Simulation summary

Calculations on Mn₆AlIn (space group Pm3̄, No. 200) with PBEsol (remark: doubtful: it includes the strain energy of another functional's geometry) yield a formation energy per atom of 0.18 eV per atom.
With PET-MAD-S 1.6 (machine-learned potential), we obtain for InGaAl₆N₈ (space group Pm, No. 6) a frequency of the lowest Γ-point optical mode (negative values denote imaginary frequencies) of 104.0 1/cm.
With rev-vdW-DF2, we obtain for GeBi2In2S7 (space group P-3m1) an electron effective mass m* of 0.28 mₑ.
With r2SCAN, we obtain for TiWO₅ (space group Pmm2, No. 25) (+1.6% uniaxial deformation along [010], cell otherwise fixed) a mean distance to the closest neighbouring atom of 1.821 Å, a minimum first-shell distance around Ti of 1.743 Å and a maximum distance from Ti to its first-shell neighbors of 1.816 Å.
With HSE06@PBE, we obtain for an atomically thin sheet of AlSe (uniaxial Δa/a0 = +0.75%, with a the shortest lattice vector) a VBM depth below vacuum of 5.50 eV.
Calculations on ScGaAl2N4 (space group Pm) with PET-MAD-S 1.6 (machine-learned potential) yield a mean atomic volume of 11.6 Å³ per atom.
With LDA, we obtain for AlGaO₃ (space group R3̄, No. 148) a calculated Eg of 3.58 eV. In the lab, AlGaO3 (alloy, R-3c) shows a band gap of 6.45 eV (film, XPS energy-loss onset).
Calculations on Hf₂CrN₃ (space group I4/mmm, No. 139) with PET-OMat-S (machine-learned potential) yield an elastic tensor component C44 of 96.14 GPa, a ν_VRH of 0.268, a speed of sound (longitudinal, polycrystalline) of 6.012 km s⁻¹, a transverse elastic wave velocity in the polycrystal of 3.386 km s⁻¹ and a Debye temperature ΘD from the average sound velocity of 504.9 K.
Calculations on InTe (space group Immm) with PBEsol yield a frequency of the highest optical mode at Γ in the computed cell of 161.7 1/cm.
With PBE0, we obtain for GaSc₃N₄ (space group P4̄3m, No. 215) a calculated smallest direct gap of 4.063 eV.
Calculations on fluorite-type SiO₂ (space group Fm3̄m, No. 225) with LDA (remark: doubtful: it includes the strain energy of another functional's geometry) yield an energy difference ΔE with respect to the P212121 phase of 1090 meV atom⁻¹.
With PET-OMat-S (machine-learned potential), we obtain for PdRu₃Ge₄ (space group Pm, No. 6) a Hill-averaged shear modulus GH of 74.83 GPa, a VRH-averaged elastic modulus E of 194.9 GPa, a ν_VRH of 0.302, a speed of sound (longitudinal, polycrystalline) of 5.281 km s⁻¹, a transverse elastic wave velocity in the polycrystal of 2.811 km s⁻¹ and a Debye temperature ΘD from the average sound velocity of 376.3 K.